At the DFT-r2SCAN level, Sr2PtCrO6 in P21/c shows a volume of 11.8 Å³/atom.
According to DFT-r2SCAN, LiGaB2O5 in Pna21 has an electronic permittivity by r2SCAN of 2.59.
According to r2SCAN+U, CePO4 in Cmcm has a volume of 11.5 Å³/atom. Experiment gives CePO4 (P21/c) a volume of 12.37 Å³/atom (diffraction).
At the r2SCAN+rVV10 level, monoclinic Tl2AgVO4 in P2_1/m shows a volume of 16.7 Å³/atom.
According to DFT-r2SCAN, rhombohedral Li4NiRh3O8 in R-3m (remark: the magnetic order is undecided) has a net moment of 0.00 μB/atom.
According to DFT-r2SCAN, orthorhombic Cs3N2Br9 in Imm2 has a net moment of 0.00 μB/atom.
At the HSE06+D3 level, rhombohedral thallium bismuth sulfide in R-3m shows an energy of formation of -0.46 eV/atom.
According to DFT-r2SCAN, tetragonal Sr2ZnN2 in I4/mmm has an energy of formation of -0.72 eV/atom.
At the a Pourbaix diagram (r2SCAN+rVV10, with tabulated energies of ions and oxides) level, Bi2Th3O7Se2 in P4/nmm shows a largest share of its atoms other than O and H that dissolve or leave as gas at pH 7 from −0.7 to 0.7 V of 29 %, a volume of the solids with oxygen that it turns into where it is least stable at pH 7 from −0.7 to 0.7 V, over its own of 0.5 and a largest driving force to decompose in water at pH 7 from −0.7 to 0.7 V of 0.35 eV per atom.
At the r2SCAN+rVV10 level, GeS2 in P42/nmc shows a mass that the first step takes up as O2 of 23.4 %.
According to DFT-r2SCAN, tetragonal K3U4O13 in I4/mmm has a net moment of 0.00 μB/atom.
At the DFT-r2SCAN level, tetragonal MnFeCo2 in P4/mmm shows a net moment of 2.27 μB/atom.
According to DFT-PBE, orthorhombic Rb2Pd3S4 in Fmmm has a density of 4.37 g/cm³, an energy above competing phases of -84 meV/atom and a cohesive energy of 3.52 eV/atom.
At the DFT-r2SCAN level, CsCrI3 in C2/c shows a density of 4.57 g/cm³ and a cohesive energy of 2.69 eV/atom.
According to DFT-r2SCAN, hexagonal MnFeAs in P-62m has a largest atomic moment of 3.43 μB, a magnetisation of 1.42 T, a size of the spin polarisation at Fermi level of 49 % and a lead of parallel spins over the best other order of 27 meV per magnetic atom. As measured, MnFeAs (Cu2Sb type, P4/nmm) has an ordered moment of 3.6 μB (for Mn, M(II) site, mainly Mn).
At the r2SCAN+rVV10 level, Cs5CrP2H2 in P42/m shows a net moment of 0.30 μB/atom.
At the DFT-r2SCAN level, rhombohedral KZnCrO3 in R3m shows a density of 4.73 g/cm³, an energy above competing phases of 24 meV/atom and a cohesive energy of 4.34 eV/atom.
According to r2SCAN+rVV10, IrTeI in C2/m has a density of 8.84 g/cm³, an energy above competing phases of 41 meV/atom and a cohesive energy of 4.07 eV/atom.
At the r2SCAN+U level, orthorhombic K2VBr4 in Cmmm (remark: the magnetic order is undecided) shows a largest atomic moment of 2.63 μB, a magnetisation of 0.14 T and a lead of parallel spins over the best other order of 0.0 meV per magnetic atom.
According to DFT-r2SCAN, monoclinic CrTh2VS6 in P2_1/c has a volume of 20.6 Å³/atom.
According to DFT-r2SCAN, orthorhombic Th2Ru5B4 in Fmmm has a density of 10.83 g/cm³, an energy above competing phases of 19 meV/atom, a cohesive energy of 6.77 eV/atom and a states at Fermi level of 0.53 per eV per atom.
At the r2SCAN+rVV10 level, monoclinic U2O3Cl4 in P2/m shows a net moment of 0.00 μB/atom.
According to DFT-r2SCAN, K3CrSe4 in Fmm2 has an energy of formation of -1.01 eV/atom.
According to DFT-r2SCAN, tetragonal sodamide in P4_222 has a density of 1.31 g/cm³, an energy above competing phases of 6 meV/atom and a cohesive energy of 3.04 eV/atom. Experiment gives NaNH2 (orthorhombic, Fddd) a density of 1.39 g/cm³.
At the DFT-r2SCAN level, low-temperature phase manganese bismuth in P6_3/mmc shows a density of 9.01 g/cm³, a cohesive energy of 2.80 eV/atom and a states at Fermi level of 0.375 per eV per atom. When it is measured, the density is 9.013 g/cm³ (low-temperature phase (LTP), calculated from unit cell).
At the r2SCAN+U level, monoclinic manganese(III) arsenate in C2/c shows a calculated least direct gap of 1.32 eV.
At the DFT-PBE level, SnF4 in I4/mmm shows a density of 4.24 g/cm³ and a cohesive energy of 3.92 eV/atom. Experiment gives SnF4 (I4/mmm) a density of 4.78 g/cm³ (tetragonal) and a cohesive energy of 3.69 eV per atom (heats of formation).
According to DFT-r2SCAN, hexagonal KAcF4 in P-6 has a volume of 16.7 Å³/atom.
At the DFT-r2SCAN level, RhO(OH) in P21/m shows a calculated band gap of 1.53 eV.
At the DFT-r2SCAN level, hexagonal LiRuO3 in P6_322 shows a spin polarisation of a current along its best direction of 0.0 %, a largest altermagnetic splitting of 0.41 eV, a mean altermagnetic splitting of 0.052 eV and a lead of the best altermagnetic order over the best other of 62.1 meV per magnetic atom.
According to DFT-PBEsol, monoclinic Hf2Zr3N6 in C2/m (compare: mixture) has a volume in PBEsol of 12.43 Å³ per atom and a formation energy in PBEsol of -1.776 eV per atom.
According to DFT-HSE06, orthorhombic Cs2Hg3Te4 in Ibam has a calculated band gap of 2.00 eV.